Calculated properties

1. SrHfN2 (space group P4/nmm, tetragonal): DFT (PBEsol) (remark: without LO-TO splitting) highest zone-center phonon 733 cm⁻¹
2. ordered PbSe0.8Te0.2 (space group R3m, rhombohedral), cell parameters taken from Hg5Se4Te: BEEF-vdW computed smallest direct gap 0.473 eV
3. Ta8Si3C (space group P422, tetragonal): DFT (PBEsol) density of states within about 0.4 eV of the Fermi level 0.524 states/eV per atom
4. Cd4Zn2Se2Te3S (space group P1, triclinic): Stillinger-Weber (force field) (remark: without LO-TO splitting) highest zone-center phonon 397 cm⁻¹
5. Mo3S5Se (space group P3m1, trigonal): rVV10 hole mass (harmonic mean over directions) 0.921 m_e, shear modulus (Hill average) 35.32 GPa, Young's modulus (Hill average) 87.65 GPa, elastic constant C11 199.5 GPa, elastic constant C12 53.29 GPa
6. ZnAl2Se4 (zinc aluminum selenide) (space group I-42m, tetragonal): DFT-LDA volume 22.8 Å³ per atom; vs expt.: ZnAl2Se4 (I-4): volume 23.58 Å³/atom (diffraction)
7. Ba4MgSe5 (space group R-3m, rhombohedral): SevenNet-l3i5 (machine-learned potential) shear modulus (Hill average) 11.12 GPa, Young's modulus (Hill average) 30.33 GPa, elastic constant C11 45.90 GPa, elastic constant C12 35.67 GPa, elastic constant C13 28.68 GPa, elastic constant C33 57.50 GPa
8. SrMgZnGa2 (space group I-4m2), +0.75% biaxial strain in the (110) plane: HSE06 hybrid DFT computed band gap 0.00 eV
9. CaNi2LiZn2 (space group P-3m1, trigonal): MACE-MPA-0 (machine-learned potential) (remark: without LO-TO splitting) highest zone-center phonon 336 cm⁻¹
10. MgCu2GeTeSe3 (space group Cm, monoclinic): r²SCAN-L computed band gap 0.21 eV
11. ordered GaP0.75As0.25 (space group R-3m, rhombohedral): optB88-vdW (remark: doubtful: it includes the strain energy of another functional's geometry) formation energy -0.02 eV per atom
12. AlGaO2Cl2 (space group Pmm2, orthorhombic): DFT-LDA electron effective mass 0.43 electron masses
13. Mg2Cd2SSe3 (space group P3m1, trigonal): DD-r²SCANH computed band gap 2.94 eV
14. In2GaP2Sb (space group Cm): PET-OMat-S (machine-learned potential) bulk modulus 53 GPa
15. Si2SnGe (space group Cc): GFN1-xTB (tight binding) volume 24.6 Å³ per atom
16. Pb2Cd2S3Se (space group R-3m, rhombohedral): HSE06 hybrid DFT (remark: without LO-TO splitting) highest zone-center phonon 250 cm⁻¹